Simulation summary

crystal  space group  system  theory  remark  result  expt.
Cr6PdPtN2 (chromium palladium platinum nitride)  Fm-3m  -  revTPSS  -  average volume per atom 11.0 Å3/atom  -
CoSiN2  P63/mmc  -  r²SCAN  -  average volume per atom 9.5 Å3/atom  -
NbWIr6  P-6m2  -  HSE06  -  formation enthalpy -0.61 eV/atom  -
Hf2TiTe6 (hafnium titanium telluride)  P-3m1  -1% equibiaxial strain in (0001)  rVV10  -  calculated band gap 0.00 eV  -
Cd2Zn3Se2Te3  R3m  -  GGA-PBEsol  -  formation enthalpy -0.45 eV/atom  -
CsK3Cl4  Cmmm  +4.5% biaxial strain in the (010) plane  HSE06  -  average volume per atom 37.6 Å3/atom  -
Zr2SiGeO8  I-4m2  -  HSE06  -  formation enthalpy -2.96 eV/atom  -
rock-salt PbSe  Fm-3m  +1% biaxial strain in the (110) plane  DD-r2SCANH+SOC  doubtful: the gap is so narrow that the bands may be crossed or inverted  calculated minimum direct energy gap 0.204 eV  unstrained PbSe (rocksalt, Fm-3m): smallest direct gap = 0.29 eV (300 K)
LaCuO2  P63/mmc  -  AM05  -  formation enthalpy -2.27 eV/atom  -
SrCd2Bi2  C2/m  on the lattice of SrZn2Bi2  HSE12s  -  calculated minimum direct energy gap 0.232 eV  -
Ti2VB6  P6/mmm  -  MS2  -  density of states N(E) averaged over approximately E_F ± 0.2 eV 0.276 states/eV per atom  -
LaCo2B2 (lanthanum cobalt boride)  I4/mmm  pressure: 6 GPa  HSE06  -  calculated band gap 0.00 eV  LaCo2B2 (I4/mmm) at ambient pressure: band gap = 0 eV (metallic, no gap)
Mg4Zn2S4TeSe  Cm  sheared by +3% between the [001] and [010] axes  PET-OMat-S (machine-learned potential)  -  ΔE vs. the undeformed cell 1.165 meV per atom; shear component of the stress tensor 0.514 GPa  -
Ti2Mn2Ru  R-3m  -  r²SCAN  doubtful  frequency of the lowest Γ-point optical mode (negative values denote imaginary frequencies) 166.9 cm⁻¹  -
TeO3  R-3c  -  r2SCAN+D3(BJ)  -  static dielectric constant 12.5  -
BiGaF6 (bismuth gallium fluoride)  R-3  +1% biaxial strain parallel to (11-20), zero out-of-plane strain  PBE0+SOC  without LO-TO splitting  highest phonon wavenumber at q = 0 (without LO–TO splitting) 603 cm⁻¹  -